compound  space group  system  theory  remark  result  experiment
C2N2NbV3  Pmm2  -  DFT (PBEsol)  -  minimum optical phonon frequency ω_min at the Γ point (imaginary modes negative) 146.0 cm^-1  -
Sc2TeS2  Cc  -  hybrid DFT (HSE06)  -  computed electronic band gap 0.89 eV  -
Ca3Sn2O7  Cmmm  -  DFT (r2SCAN)  -  CBM effective mass 0.31 m₀  -
Sr4SiGeO8  F222  +1.5% shear strain between [100] and [001]  hybrid DFT (HSE06)  -  ⟨dNN⟩ 1.924 Å; min. O–1NN distance 1.647 Å; longest O–neighbour distance in the first coordination sphere 1.759 Å  -
AuGaLiSc  F-43m  -  SCAN0  -  computed electronic band gap 1.47 eV  -
wurtzite MgSe  P63mc  -  evGW0@PBEsol  -  computed electronic band gap 4.36 eV  MgSe (zinc blende, F-43m): band gap 4.05 eV (300 K)
Gd2O7Si2  C2/m  under biaxial strain of -0.75% in the (100) plane  hybrid DFT (HSE06)  -  mean atomic volume 13.4 Å3/atom  unstrained Gd2O7Si2 (P-1): volume 12.29 Å³/atom (diffraction)
Mg4SeTe3  R3m  -  rSCAN  doubtful: it includes the strain energy of another functional's geometry  ΔHf -1.14 eV/atom  -
Ag2GeHgS2Te2  C2  -  DFT (PBEsol)  -  ΔHf -0.14 eV/atom  -
N6Sr  Fddd  at a pressure of 7.5 GPa  hybrid DFT (HSE06)  -  computed minimum direct band gap 5.004 eV  -
Ga4In2PSb5  P3m1  in the In2Ga4PAs5 lattice  DFT (PBEsol)  -  minimum optical phonon frequency ω_min at the Γ point (imaginary modes negative) -29.79 cm^-1  -
Au3GaMg4  P4/mmm  -  SevenNet-l3i5 (machine-learned potential)  -  ΔHf -0.51 eV/atom  -
Ag3S2SbSe2  C2  -  PET-OMAD-S (machine-learned potential)  -  mean atomic volume 24.9 Å3/atom  -
GeI2SeSr4  P2/m  -  DFT (PBEsol)  -  shear modulus (VRH average) 15.90 GPa; aggregate Young's modulus Y (VRH) 39.38 GPa; Poisson's ratio νH in the Hill approximation 0.239; polycrystalline longitudinal elastic wave velocity vl 3.216 km/s; aggregate shear-wave velocity VS 1.884 km/s; θD from elastic constants 190.1 K  -
AlAs4In2Sc  R3m  -  hybrid DFT (HSE06)  -  mean atomic volume 27.0 Å3/atom  -
As4Ga3In2Sb  R3m  under biaxial strain of +2% in the (0001) plane  SG4  -  energy relative to the unstrained structure 7.177 meV per atom; average in-plane stress (tensile positive) 2.211 GPa  -
AgGaW  P4/nmm  -  DFT (PBEsol)  without LO-TO splitting  highest optical phonon frequency at Γ 225 cm^-1  -
chalcopyrite-type CuN2P  -  +2.4% [001] uniaxial strain, lateral dimensions fixed  AM05  -  energy relative to the unstrained structure 5.786 meV per atom; σ (uniaxial, tension positive) 7.929 GPa  -
Ag3Cu2PdSn2  Amm2  -  SevenNet-0 (machine-learned potential)  -  minimum optical phonon frequency ω_min at the Γ point (imaginary modes negative) 39.40 cm^-1  -
Co2MoW  Cmmm  in the TaMoCo2 lattice  hybrid DFT (HSE06)  -  computed electronic band gap 0.00 eV  -
CdSe2Te4Zn5  P3m1  -  MVS  -  direction-averaged hole mass mh (harmonic mean) 0.391 m₀  -
Ag2O6TeZn2  C2/m  -  DFT (PBEsol)  doubtful  mean electronic dielectric constant ε∞ 4.553; directionally averaged long-wavelength refractive index 2.134  -
GeSi3  Pmn21  -  DFT (PBEsol)  -  mean atomic volume 20.6 Å3/atom  -
SrLiAs  P63/mmc  -  DFT (r2SCAN)  -  CBM effective mass 0.43 m₀  -